Computed values

DD-r²SCANH gives cubic LiHfRhPb [F$\bar{4}$3m, No. 216] a calculated band gap of 1.56 eV.
N12 gives tetragonal CrNi$_{2}$Ag [P4/mmm, No. 123] (at 10 GPa) a volume of 11.6 Å³/atom.
r²SCAN predicts that hexagonal ZrAuAl [P6$_{3}$/mmc, No. 194] (uniaxial strain ε = -1.5% along [11$\bar{2}$0]) has a density of states within about 0.2 eV of the Fermi level of 0.576 states/eV per atom, an energy relative to the unstrained cell of 2.045 meV/atom and a uniaxial stress, positive in tension of -2.772 GPa.
HSE06 predicts that cubic MgTiIrGa [F$\bar{4}$3m, No. 216] has a lattice constant a of 6.190 Å, a density of 9.357 g/cm³, a mean distance to the nearest neighbour of 2.680 Å and a mean distance from Ti to its 8 nearest neighbours of 2.680 Å.
r²SCAN predicts that monoclinic CrRh$_{2}$ [C2/m, No. 12] has a volume of 13.6 Å³/atom.
LDA predicts that rhombohedral InGa$_{5}$BAs$_{7}$ [R3m, No. 160] has a formation energy of -0.15 eV/atom.
PBEsol predicts that Mg3HgS4 [P-43m] (remark: doubtful) has a hole mass (harmonic mean over directions) of 0.524 m_e.
optB86b-vdW predicts that 10H-SiC [P3m1, No. 156] (at 4 GPa) has a volume of 10.3 Å³/atom. In experiments on SiC (P3m1) at ambient pressure, the volume is 10.34 Å³/atom (diffraction).